{"formula": "InAl2Bi3", "sg": "I-4m2", "xc": "PBEsol", "energy of formation [eV/atom]": 0.10}
{"formula": "Zr5C2N3", "sg": "I4/mmm", "xc": "revTPSS", "computed band gap [eV]": 0.00}
{"formula": "W3MoS8", "sg": "Imm2", "case": "-1% uniaxial strain along [100]", "xc": "GFN1-xTB (tight binding)", "hole mass (harmonic mean over directions) [m_e]": 1.023}
{"formula": "Ga8P3NAs4", "sg": "R3m", "case": "+1.5% biaxial strain in the (0001) plane", "xc": "HSE06", "computed band gap [eV]": 0.00}
{"formula": "LiI", "sg": "P63mc", "experimental value": "LiI (Fm-3m): highest zone-centre phonon = 144 cm⁻¹ (film, far-infrared transmission)", "xc": "PBEsol", "remark": "without LO-TO splitting", "top optical phonon [cm-1]": 307}
{"formula": "Co3Ni3Cd2C2", "sg": "P4mm", "xc": "LDA", "net moment [μB/atom]": 0.00}
{"formula": "SnP", "sg": "P-3m1", "xc": "PBEsol", "elastic Debye temperature [K]": 214.8}
{"formula": "GeSi3", "sg": "C2/m", "case": "+0.75% uniaxial strain along [100]", "xc": "HSE06@PBE", "computed band gap [eV]": 1.04}
{"formula": "SrRu2SnO6", "sg": "Fm-3m", "xc": "PBEsol", "lattice constant a [Å]": 7.824, "density [g/cm³]": 6.997, "mean distance to the nearest neighbour [Å]": 2.118}
{"formula": "CaMgCd2Cl8", "sg": "P2/m", "case": "+2.25% shear strain between [010] and [100]", "xc": "optB88-vdW", "remark": "doubtful", "hole mass (harmonic mean over directions) [m_e]": 1.361}
{"formula": "Cd3SeTe2", "sg": "P-3m1", "xc": "PBEsol", "lattice constant a [Å]": 4.137, "lattice constant c [Å]": 10.31, "density [g/cm³]": 7.296, "mean distance to the nearest neighbour [Å]": 2.917}
{"formula": "MoCrS4", "sg": "P-6m2", "case": "+2.4% biaxial strain in the (0001) plane, other dimensions held", "xc": "PBE+D3(BJ)", "lowest optical phonon at the zone centre (negative if imaginary) [cm⁻¹]": 33.61}
{"formula": "MgZnSn2O6", "sg": "R3", "case": "at 2 GPa", "xc": "PBEsol", "static permittivity": 12.2}
{"formula": "NbW", "sg": "Pm-3m", "case": "at 12 GPa", "xc": "optB88-vdW", "volume [Å³/atom]": 16.2}
{"formula": "AlInGa2O6", "sg": "P-3m1", "case": "-0.75% biaxial strain in the (10-10) plane", "xc": "HSE06@PBE", "remark": "doubtful: the step to a band edge, which was taken from another method's bands, may not hold here", "computed band gap [eV]": 3.60}
{"formula": "Ba3B2As4", "sg": "P212121", "case": "-1% biaxial strain in the (010) plane", "xc": "PBE", "hole mass (harmonic mean over directions) [m_e]": 1.172}